Compound	Space group	Case	measured	Method	Remark	Result
hexagonal diamond silicon	P6$_{3}$/mmc	(0001)-oriented surface, 15.9 Å slab, dangling bonds saturated with H	-	HSE06@PBE	-	ionization energy 4.82 eV
GaAlO$_{3}$	R32	zinc-for-gallium substitution, 1 of 8 replaced	-	DFT-LDA	doubtful: a missing or small moment may come from starting with too little spin, or none	net spin moment of the cell 0.000 μB; largest spin moment on one atom 0.000 μB
Ga$_{3}$PBi$_{2}$	Imm2	(100)-oriented surface, 8.5 Å thick layer	-	GGA-PBE	doubtful: it includes the strain energy of another functional's geometry	surface energy 0.33 J/m2
Fe$_{2}$AsCl	P4mm	ultrathin sheet, 1 monolayer	-	PBE+D3(BJ)	doubtful	work function 5.22 eV
stranskiite (CuZn$_{2}$As$_{2}$O$_{8}$)	-	(001)-oriented surface, 18.8 Å thick layer	-	r2SCAN meta-GGA	-	net moment 0.08 μB/atom
MgPbO2	P4/nmm	(100) surface, 8.0 Å film	-	PBE+D3(BJ)	-	electron affinity 3.04 eV
K$_{2}$MnS$_{2}$	Ibam	arsenic-for-sulfur substitution, with 12.5% arsenic	-	r2SCAN meta-GGA	not the ground state	lattice constant a 6.902 Å; lattice constant b 12.77 Å; lattice constant c 6.295 Å; mean distance from the doped site to its 2 nearest neighbours 2.480 Å; change in volume per atom 1.598 %
Cs2PtH3F3	Fmm2	(110) surface, 6.2 Å film	-	HSE06 hybrid DFT	-	calculated band gap 4.08 eV
beta-gallia	-	(100)-oriented surface, 6.0 Å thick layer	-	PBE+D4	-	ionization energy 7.04 eV
TiNiAl$_{2}$	I4/mmm	(100)-oriented surface, 4.3 Å thick layer	-	r2SCAN meta-GGA	doubtful: it includes the strain energy of another functional's geometry	surface energy 1.59 J/m2
Tl2VCS	P-6m2	-	-	DFT-LDA	-	net moment 0.15 μB/atom
Ba$_{2}$CaWS$_{6}$	I4/m	lanthanum-for-barium substitution, 1 of 6 replaced	-	WC	-	calculated widest gap near the Fermi level 0.372 eV; calculated gap between filled and empty levels 0.000 eV
NbSiC$_{2}$	R3m	(11-20)-oriented surface, 6.4 Å thick layer	-	GGA-PBEsol	-	surface energy 1.94 J/m2
TaVO5	P21/m	sheet, 2 layers	-	r2SCAN meta-GGA	-	electron affinity 6.85 eV
TiZrCN	R3m	neutral titanium-site vacancy, 28-atom supercell, referenced to the pure elements	-	AM05	doubtful: it includes the strain energy of another functional's geometry	defect formation energy 6.22 eV
FeCr2O4	Fd-3m	-	a = 8.37 Å (H1_1 (spinel type), diffraction)	GGA-PBE	-	lattice constant a 8.396 Å
CoNiCu	P3m1	-	-	EAM (force field)	-	bulk modulus 155 GPa
In4As3Sb	P3m1	(11-20) surface, 11.1 Å film	-	PBE+D3(BJ)	-	ionization energy 4.71 eV
Hf$_{2}$ZrCN$_{2}$	P-3m1	(10-10)-oriented surface, 8.4 Å thick layer	-	GGA-PBEsol	-	density of states within about 0.2 eV of the Fermi level 0.315 states/eV per atom
A15 triniobium aluminide	Pm-3n	tungsten-for-niobium substitution, 1 of 24 replaced	-	LAK	doubtful: it includes the strain energy of another functional's geometry	substitution energy 0.34 eV
WPb$_{2}$	P6$_{2}$22	(0001)-oriented surface, 5.0 Å thick layer	-	GGA-PBE	-	calculated band gap 0.00 eV
perovskite MgGeO3	Pnma	(001) surface, 7.4 Å film	bulk MgGeO3 (Pbca): optical gap = 5.68 eV (polycrystal, 295 K, diffuse reflectance)	GGA-PBEsol	-	calculated band gap 1.87 eV
rutile NiF2	P42/mnm	neutral Ni vacancy, 24-atom cell	-	GGA-PBEsol	-	mean outward shift of the defect site's first shell of neighbours 0.127 Å; largest shift of a host atom 0.155 Å
PtAuSn$_{8}$	C222	(010)-oriented surface, 17.6 Å thick layer	-	SevenNet-0 (machine-learned potential)	-	surface energy 0.17 J/m2